Task: estimate the DFT (r2SCAN) result for hawleyite (CdS) (ε_[001] = +1%, uniaxial).
Answer: mean atomic volume 25.3 Å3/atom
Measurements on unstrained CdS (F-43m) find a volume of 24.81 Å³/atom (diffraction).

Q: What does DFT (PBEsol) give for Hf2ZrCr2N5 (space group R3m) ((0001) in-plane biaxial strain of +1.5%)?
A: The mean atomic volume is 10.5 Å3/atom.